Calculated properties

| Crystal | Symmetry | Method | Volume [Å^3/atom] | expt. |
|---|---|---|---|---|
| ZrMn2Tl3Te6 | C2/m | r²SCAN+rVV10 | 29.8 | - |
| In2PbTl2Cl6 | C2/m | r²SCAN+rVV10 | 33.0 | - |
| Ir2ZnSr6O12 | C2/m | r2SCAN meta-GGA | 13.9 | - |
| Zn10Ni2Y | Fmmm | r2SCAN meta-GGA | 14.4 | - |
| Ti2CoNiIr2Ga2 | P-4m2 | r2SCAN meta-GGA | 13.5 | - |
| VCeRbO5 | C2/c | r2SCAN meta-GGA | 17.3 | - |
| Ba2P2Se6 (barium hexaselenohypodiphosphate) | R-3 | r²SCAN+rVV10 | 28.2 | Ba2P2Se6 (P21/c): volume 28.68 Å³/atom (diffraction) |
| Sn3SrBa4O12 | Im-3m | r2SCAN meta-GGA | 15.6 | - |
| Bi5Sb3 | Cm | r²SCAN+rVV10 | 33.9 | - |
| AuCoZr2 | Amm2 | r2SCAN meta-GGA | 18.6 | - |
| RuMnTiSb | F-43m | r2SCAN meta-GGA | 14.5 | - |
| GaMnHf2 | P4/mmm | r2SCAN meta-GGA | 16.8 | - |
| Pt6Ni5Cr | Immm | r2SCAN meta-GGA | 13.3 | - |
| Ir2LuK3O9 | P63/mmc | r2SCAN meta-GGA | 14.3 | - |
| WOBr4 (tungsten oxytetrabromide) | I4/m | r²SCAN+rVV10 | 25.9 | - |
| Cs2(UO2)2(SeO4)3 | P-421m | r2SCAN meta-GGA | 17.8 | volume 17.23 Å³/atom (150 K, diffraction) |
| InScPb2Br8 | P2/m | r²SCAN+rVV10 | 34.4 | - |
| Pt2Ca3Ge3 | Cmcm | r2SCAN meta-GGA | 21.0 | - |
| La3CTe | Pnma | r²SCAN+rVV10 | 27.7 | - |
| La2In3Ge2 | C2/m | r2SCAN meta-GGA | 25.6 | - |
| Al3Sr2Ge | R-3m | r2SCAN meta-GGA | 22.9 | - |
| C4H7N5O2 | P21/c | r²SCAN+rVV10 | 8.8 | volume 9.25 Å³/atom (153 K, diffraction) |
| MnNaRb3Cl6 | R-3m | r²SCAN+U+rVV10 | 30.9 | - |
| Ru6V5Nb | Cmmm | r2SCAN meta-GGA | 13.9 | - |